HSE06+D3 predicts that AuRbCl4 in C2/c has a computed energy band gap of 3.3 eV. Experiment gives AuRbCl4 (C2/c) an optical gap of 2.37 eV (layered ABX4 type, monoclinic, powder absorption spectroscopy). HSE06 predicts that ilmenite-type TiMnO3 (using the r2SCAN+U-optimized structure) has a computed energy band gap of 3.6 eV. DD-r2SCANH with spin-orbit coupling predicts that KCu3S2 in C2/m (on the r2SCAN structure) has a computed energy band gap of 1.7 eV. In experiments on it, the band gap is 1.46 eV (powder, UV-vis absorption). HSE06 gives VCuLiO4 in Imma a computed energy band gap of 3.5 eV. Experimentally, it has an optical gap of 2.15 eV (single crystal, along b, ellipsometry on cooling). G0W0@r2SCAN+U predicts that CrOCl in Pmmn (structure optimized with r2SCAN+rVV10+U) has a computed energy band gap of 3.4 eV. Measurements on CrOCl (Pmmn) find a band gap of 2.8 eV. r2SCANh gives cubic CoSe2 in Pa-3 a computed energy band gap of 0.0 eV. In the lab, it shows a band gap of 0 eV (a metal, no gap). r2SCAN0 gives defect chalcopyrite In2CdTe4 in I-4 a computed energy band gap of 2.6 eV. Experiment gives In2CdTe4 (I-4) a band gap of 1.15 eV (indirect). HSE06 gives wolframite TaInO4 (single point on the r2SCAN geometry) a computed energy band gap of 5.3 eV. G0W0@PBE predicts that HgCl2 in Pnma (on the r2SCAN+rVV10 structure) has a computed energy band gap of 4.8 eV. When it is measured, the band gap is 4.4 eV. HSEsol predicts that cubic perovskite TiEuO3 has a computed energy band gap of 0.5 eV. PBE0 gives SmNaP2S6 in P21/c (single point on the r2SCAN geometry) (remark: 4f levels left out) a computed energy band gap of 4.5 eV. G0W0@r2SCAN, plus r2SCAN's shift by spin-orbit coupling predicts that orthorhombic SiSe2 (geometry from r2SCAN plus rVV10 nonlocal correlation) has a computed energy band gap of 3.5 eV. As measured, SiSe2 (phase not stated) has a band gap of 2.4 eV. PBE0 gives HgSO4 in Pmn21 a computed energy band gap of 4.0 eV. Experimentally, it has a band gap of 4.13 eV (298 K, UV-Vis-NIR transmittance). HSEsol predicts that CrCs2O4 in Pnma has a computed energy band gap of 4.8 eV. G0W0@HSE06 gives monoclinic LaPO4 (single point on the r2SCAN geometry) a computed energy band gap of 9.7 eV. In the lab, it shows a band gap of 8.7 eV. HISS gives bismuthinite (Bi2S3) (geometry from r2SCAN plus rVV10 nonlocal correlation) a computed energy band gap of 2.2 eV. As measured, it has a band gap of 1.3 eV (orthorhombic). PBE predicts that Cu3Ba2O4Cl2 in I4/mmm has a computed energy band gap of 0.0 eV. HSE06 predicts that Hg6Cs2S7 in P42nm has a computed energy band gap of 1.4 eV. Experimentally, Hg6Cs2S7 (P42nm) has a band gap of 1.63 eV (single crystal, direct, undoped). G0W0@r2SCAN predicts that CdSb in Pbca (geometry from r2SCAN plus rVV10 nonlocal correlation) has a computed energy band gap of 0.5 eV. Experiment gives it a band gap of 0.46 eV. revTPSS predicts that TiCu2Rb2S4 in P42/mcm has a computed energy band gap of 1.6 eV. As measured, it has a band gap of 2.19 eV (optical absorption). HSE06 predicts that LiGaS2 in Pna21 has a computed energy band gap of 4.2 eV. When it is measured, the band gap is 4.15 eV (orthorhombic Pna21, single crystal, optical absorption). r2SCAN0 gives chalcanthite (CuSO4·5H2O) a computed energy band gap of 6.0 eV. HSE06 predicts that B4C in Cm has a computed energy band gap of 3.8 eV. Experiment gives B4C (R-3m) a band gap of 2.09 eV (optical measurements). PBE0 gives chalcopyrite CdGeAs2 a computed energy band gap of 1.0 eV. As measured, it has a band gap of 0.57 eV.